SnCoAg$_{2}$ (P4/nmm, no. 129), +3.6% [001]/[110] shear strain; MS2; theoretical band gap: 0.0 eV
Li3AgCl3Br (I4mm), +1% uniaxial strain along [110]; PBE+D3; theoretical band gap: 2.1 eV
GeCd$_{2}$Zn$_{5}$O$_{8}$ (P3m1, no. 156); PBEsol; theoretical band gap: 0.0 eV
Li2TaNbO6 (R3); HSE06@PBE; theoretical band gap: 6.0 eV
NaNbSeS (P-6m2); PBE+rVV10L; theoretical band gap: 0.6 eV
CsCl-type BiTh, lattice fixed to that of ThSb; PBEsol+SOC; theoretical band gap: 0.0 eV
Ni$_{2}$Pd$_{3}$PtFe$_{2}$ (Pmm2, no. 25); PBEsol; theoretical band gap: 0.0 eV
ScGeSe2I (I-4m2), -1.6% biaxial strain in the (001) plane; PBEsol; theoretical band gap: 0.8 eV
InGaSTe (Pm), +1.6% biaxial strain in the (001) plane; HSE06@PBE; theoretical band gap: 1.4 eV
GaMg$_{6}$LiO$_{8}$ (P4/mmm, no. 123), uniaxially strained by +2% along [110]; RPBE+D3; theoretical band gap: 2.5 eV
AlGaN$_{2}$ (Cm, no. 8); LDA; theoretical band gap: 3.1 eV
Zn$_{4}$MgO$_{5}$ (C2/m, no. 12), uniaxially strained by +2.25% along [001]; HSE06@PBE; theoretical band gap: 3.1 eV [lab value: Mg0.2Zn0.8O (wurtzite, P63mc): band gap 3.58 eV (film, 300 K, UV-Vis transmittance and reflectance)]
HfPbO$_{3}$ (P4mm, no. 99); HSEsol; theoretical band gap: 3.2 eV [lab value: HfPbO3 (perovskite, Pbam): band gap 3.4 eV (optical measurement)]
TiRh3 (Pm-3m), on the lattice of TiPd3; LDA; theoretical band gap: 0.0 eV [lab value: unstrained TiRh3 (Pm-3m): band gap 0 eV (a metal, no gap)]
rock-salt PbTe (Fm-3m), at 1.5 GPa; RPBE; theoretical band gap: 0.9 eV [lab value: PbTe (cubic, Fm-3m) at ambient pressure: band gap 0.31 eV (298 K)]
Sn$_{2}$Si$_{3}$Ge$_{5}$ (I$\bar{4}$m2, no. 119), uniaxially strained by -1.6% along [110]; B3LYP; theoretical band gap: 1.1 eV